formula, symmetry, system, theory, least direct gap by G0W0 from r2SCAN [eV], excess of the least direct gap over the band gap by G0W0 from r2SCAN [eV], expt.
hafnium germanate, "I4₁/amd, #141", -, G₀W₀@r²SCAN, 6.95, 0.00, -
chalcopyrite magnesium silicon phosphide, -, start: r²SCAN, G₀W₀@r²SCAN, 2.28, 0.00, "band gap = 2.34 eV (chalcopyrite, UV-vis-NIR transmittance)"
zinc germanium nitride, "I-42d, #122", start: r²SCAN, G₀W₀@r²SCAN, 3.21, 0.00, "ZnGeN2 (orthorhombic, Pna21): band gap = 3.3 eV"
ScInSe₂, "P6₃/mmc, #194", start: r²SCAN, G₀W₀@r²SCAN, 1.99, 1.19, -
BaAu₂SnSe₄, "C222₁, #20", start: r²SCAN, G₀W₀@r²SCAN, 1.87, 0.08, -
Mg₃Be₂Mo₂N₆, "P-3m1, #164", start: r²SCAN, G₀W₀@r²SCAN, 2.49, 1.06, -